Crystal  Symmetry  Case  Functional  Result  experiment
hexagonal TaSnS2(11-20) surface  P63/mmc, hexagonal  8.2 Å thick film  PBEsol  work function φ 4.1 eV  -
WSe2 (tungsten(IV) selenide)  -  nanosheet  r2SCAN  calculated band-gap energy 1.6 eV  -
rhombohedral MnHfO3  R3c, rhombohedral  Au_Mn defect, 1 out of 8  LDA  substitution energy 2.6 eV  -
orthorhombic CaF2 (calcium difluoride)  Pmc21, orthorhombic  -  PBEsol  volume per atom 14 Å3/atom  CaF2 (Fm-3m): volume = 13.59 Å³/atom (diffraction)